Simulation summary

Task: estimate the Stillinger-Weber (force field) result for CdHgZn2S4 (P3m1) (+2% biaxial strain in the (10-10) plane).
Answer: V/N 22.8 Å³ per atom

As measured, unstrained Ga2O3 (α (corundum), R-3c) has a smallest direct gap of 5.3 eV.
Task: estimate the PBEsol result for Ga$_{2}$O$_{3}$ (R$\bar{3}$c) (constrained to the Fe$_{2}$O$_{3}$ lattice).
Answer: computed lowest direct bandgap 4.592 eV

Q: What does PBE give for C15 HfNi2 (Fd-3m)?
A: The mean density of states in a window of roughly ±0.2 eV centred on E$_{F}$ is 0.640 states/eV per atom.

Task: estimate the rev-vdW-DF2 result for MgPb$_{3}$O$_{4}$ (I4mm) (biaxially strained by +1.5% in the (001) plane).
Answer: strain perpendicular to the (001) plane -2.819 %

Task: estimate the MACE-MPA-0 (machine-learned potential) result for TmYAg$_{2}$ (Fm$\bar{3}$m) (biaxially strained by +1.5% in the (111) plane).
Answer: V/N 24.3 Å³ per atom

Q: What does LDA give for VS$_{2}$ (P$\bar{3}$m1) (constrained to the HfS$_{2}$ lattice) (remark: without LO-TO splitting)?
A: The highest Γ-point phonon frequency is 286 cm^-1.

Q: What does PET-OMat-S (machine-learned potential) give for Ba$_{2}$FeVO$_{6}$ (Pmm2)?
A: The V/N is 13.4 Å³ per atom.

When NaAu2 (Fd-3m) is measured, the volume is 20.16 Å³/atom (diffraction).
Task: estimate the LDA result for NaAu2 (Fd-3m).
Answer: V/N 19.2 Å³ per atom

Task: estimate the PBE result for ZnPbAl (P4mm).
Answer: E$_{form}$ 0.22 eV per atom

Q: What does r²SCAN give for Pd$_{2}$InAs (Pmn2$_{1}$)?
A: The V/N is 17.9 Å³ per atom.

In the lab, BaS (Fm-3m) shows a density of 4.25 g/cm³.
Task: estimate the PBEsol result for BaS (P63/mmc) (started as NiAs type).
Answer: crystal density 4.390 g/cm³, average nearest-neighbor distance ⟨d$_{NN}$⟩ 3.180 angstrom, a 4.383 angstrom, length of lattice vector c 7.703 angstrom and shortest Ba nearest-neighbor distance 3.180 angstrom

Task: estimate the GFN1-xTB (tight binding) result for SiGe (P3m1).
Answer: bulk modulus B$_{0}$ 76 GPa

Q: What does PBE give for Mn5Pt2Pd3 (P2/m) (+3.6% biaxial strain in the (010) plane)?
A: The mean density of states in a window of roughly ±0.2 eV centred on E$_{F}$ is 0.470 states/eV per atom, the spin polarization near E$_{F}$ is -31.06 %, the maximum local spin moment is 3.968 Bohr magnetons, the E$_{strain}$ is 26.91 meV/atom and the direction-averaged in-plane stress σ$_{ip}$ (positive for tension) is 7.661 GPa.

Task: estimate the HSE06@PBE result for Cd3Se2Te (P63mc).
Answer: computed lowest direct bandgap 0.822 eV

Q: What does MS2 give for Ta$_{3}$Co$_{3}$Ge$_{2}$Si (P$\bar{6}$)?
A: The mean density of states in a window of roughly ±0.2 eV centred on E$_{F}$ is 0.672 states/eV per atom.

Q: What does PW91 give for zincblende HfC (F$\bar{4}$3m)?
A: The computed band-gap energy is 0.27 eV.

Q: What does PBE give for Si$_{2}$CGe (P$\bar{4}$m2)?
A: The mean density of states in a window of roughly ±0.2 eV centred on E$_{F}$ is 0.078 states/eV per atom.

Q: What does PBEsol give for ordered Hf$_{0.5}$Ti$_{0.5}$O$_{2}$ (P4/mmm)?
A: The V/N is 9.9 Å³ per atom.

Task: estimate the r²SCAN result for Sr$_{4}$NiMoO$_{8}$ (Cmmm).
Answer: total magnetic moment per atom 0.14 μB per atom

Task: estimate the HSE06@PBE result for MgZn$_{5}$Te$_{6}$ (Cm).
Answer: computed lowest direct bandgap 1.956 eV

When unstrained La3Al (Pm-3m) is measured, the Debye temperature is 160 K (single crystal, calorimetric, T^3 term of the low-temperature heat capacity in 5 T).
Task: estimate the PBEsol result for La$_{3}$Al (Pm$\bar{3}$m) (constrained to the La$_{3}$In lattice).
Answer: C$_{44}$ 24.59 GPa, VRH Poisson's ratio 0.265, speed of sound (longitudinal, polycrystalline) 3.230 km s⁻¹, transverse sound velocity v$_{t}$ of the polycrystalline aggregate 1.828 km s⁻¹ and Debye temperature Θ$_{D}$ from the average sound velocity 193.4 K

Task: estimate the r²SCAN result for ordered InAs$_{0.5}$Sb$_{0.5}$ (P$\bar{4}$m2).
Answer: V/N 25.3 Å³ per atom

Q: What does SevenNet-l3i5 (machine-learned potential) give for PbCd4S5 (C2/m) (remark: without LO-TO splitting)?
A: The highest Γ-point phonon frequency is 250 cm^-1.

Task: estimate the PBEsol result for HfTaNbN$_{3}$ (P2$_{1}$/m) ([100] axis strained uniaxially by -0.8%).
Answer: V/N 10.8 Å³ per atom